Task: estimate the PBE result for Ti2CO6 in C222, #21 (remark: doubtful).
Answer: electron effective mass 1.59 m0

Q: What does HSE06@PBE give for the potassium strontium chloride KSrCl3 in P4/mbm, #127?
A: The calculated smallest direct gap is 6.000 eV.

Q: What does r2SCAN give for In2AlSb2As in P3m1, #156 (+2.4% biaxial strain in the (0001) plane, other dimensions held)?
A: The min. optical phonon freq. at Γ (imag. as negative) is 35.60 cm-1.

Q: What does PBEsol give for ordered Hf0.5Zr0.5C in P4/mmm, #123?
A: The average volume per atom is 12.5 Å^3/atom.

Q: What does r2SCAN give for SrAl2ZrO6 in P4/mmm (at 4 GPa)?
A: The volume change is -1.775 %.

Task: estimate the PBE result for NiPTe3 in C2/m (remark: doubtful: it includes the strain energy of another functional's geometry).
Answer: E_f 0.02 eV/atom

Task: estimate the PBEsol result for anatase titanium dioxide (remark: without LO-TO splitting).
Answer: highest optical phonon frequency at Γ 621 cm-1
In the lab, it shows a highest zone-centre phonon of 639 cm⁻¹ (anatase, powder, Raman).

Q: What does PBE give for CoPd3GeSi3 in Pm?
A: The average volume per atom is 14.5 Å^3/atom.

Q: What does SevenNet-0 (machine-learned potential) give for AlBNAs in P3m1, #156?
A: The E_f is -0.54 eV/atom.

Q: What does PBE give for the cobalt platinum silicide CoPtSi2 in P21, #4 (-1% biaxial strain in the (001) plane)?
A: The average volume per atom is 12.8 Å^3/atom.

Task: estimate the PBE result for Co5Cu intermetallic in P-6m2, #187.
Answer: average volume per atom 11.0 Å^3/atom

Task: estimate the PBEsol result for Ta2Nb3C2N3 in Amm2 (+2.4% biaxial strain in the (001) plane).
Answer: near-Fermi-level density of states (DOS, window half-width ≈ 0.2 eV) 0.508 states/eV per atom, elastic strain energy 26.71 meV atom⁻¹ and ⟨σ∥⟩ (tension positive) 15.91 GPa